DFT results

Formula, Symmetry, Case, measured, Method, Remark, Static εr
GaSc3O6, R-3, at 12 GPa, -, DFT-PBE, -, 16.4
ordered Ga0.5Al0.5N, R-3m, -1% biaxial strain in the (0001) plane, -, DFT-PBEsol, -, 27.4
zinc-blende aluminum nitride, -, -2% uniaxial strain along [001], "AlN (F-43m): static permittivity = 8.07 (film, from the ellipsometric dielectric function)", DFT-PBE, -, 8.5
LaYAl2O6, P-3m1, -, -, DFT-PBE, -, 20.5
SnGeSi4N8, Pm, -, -, DFT-PBEsol, -, 9.8
CaF2, Fm-3m, -0.5% biaxial strain in the (111) plane, unstrained CaF2 (Fm-3m): static permittivity = 6.47, DFT (LDA), -, 7.2
LaScO3, P3m1, -, LaScO3 (Pnma): static permittivity = 30 (298 K), DFT-PBEsol, -, 23.6
Zn3SSe2, P3m1, "+1% uniaxial strain along [1-100], other dimensions held", -, DFT-PBEsol, doubtful, 10.1
ordered Li3OCl0.5Br0.5, P4/mmm, +3.6% uniaxial strain along [001], -, DFT-PBE, -, 16.9
LiMgN, Pnma, -3% biaxial strain in the (100) plane, -, DFT-PBEsol, -, 10.9
carbon (C), Fd-3m, -, "static permittivity = 5.87 (diamond, 300 K, type I, at 1 kHz)", r2SCAN+D3(BJ)-ATM, -, 5.8
wurtzite beryllium telluride, -, -3.6% biaxial strain in the (0001) plane, -, DFT (LDA), -, 8.4
cubic perovskite barium zirconate, -, started as Pm-3m, "static permittivity = 43 (ceramic, at 1 MHz)", DFT-PBE, -, 66.7
hafnium germanate (HfGeO4), P-421m, +1.2% biaxial strain in the (001) plane, -, DFT-PBEsol, -, 24.4
rhombohedral potassium niobate, -, -1% uniaxial strain along [0001], "unstrained KNbO3 (Amm2): static permittivity = 700 (293 K, approximate value)", DFT-PBE, -, 30.1
GaAl2N3, P3m1, -, -, DFT-PBEsol, -, 9.0
In2GaAlAs4, Cm, on the lattice of In2GaAlP4, -, DFT-PBEsol, doubtful, 13.6
gallium(III) sulfide (Ga2S3), Imm2, at 6 GPa, "Ga2S3 (γ, F-43m) at ambient pressure: static permittivity = 7.5 (298 K, infrared reflectivity)", DFT (LDA), -, 10.5
wurtzite copper(I) iodide, P63mc, -, CuI (F-43m): static permittivity = 6.5 (experimental value quoted from Hanson et al.), DFT-PBE, doubtful, 7.7
cadmium orthosilicate (Cd2SiO4), I4/mmm, on the lattice of Ca2SiO4, -, DFT-PBE, -, 33.7
CaCdBr4, P2/m, +3% uniaxial strain along [001], -, PBE+D3(BJ), -, 7.2
lithium phosphide (Li3P), P6/mmm, -, -, DFT-PBE, -, 8.0
LiCuS, P63/mmc, +1% biaxial strain in the (0001) plane, -, DFT-PBE, doubtful, 44.6
Cd2ZnS3, Imm2, -, -, DFT-PBE, doubtful, 10.1
InScO3, P3m1, on the lattice of LuScO3, -, DFT-PBEsol, -, 29.4
alpha-sodium molybdate, -, -, "static permittivity = 4.1 (α, ceramic, at 13.394 GHz, sintered at 660 °C)", DFT-PBE, -, 6.6
rutile GeO2, P42/mnm, at 3 GPa, "GeO2 (P42/mnm) at ambient pressure: static permittivity = 14.5 (single crystal, in the basal plane, infrared reflectance)", DFT-PBEsol, -, 13.4
ferroelectric lithium tantalate, -, -, static permittivity = 43 (298 K), DFT-PBEsol, -, 40.4
rutile hafnium oxide, -, +1% uniaxial strain along [110], unstrained HfO2 (phase not stated): static permittivity = 21 (approximate value), DFT-PBEsol, -, 26.8
spinel magnesium orthogermanate, -, "+2% biaxial strain in the (110) plane, other dimensions held", -, DFT-PBEsol, -, 9.1
ordered Mg2Ge0.5Si0.5O4, F-43m, -, -, DFT-PBEsol, -, 8.2
ordered Mg0.5Zn0.5S0.5Se0.5, P3m1, -, -, DFT-PBEsol, -, 8.4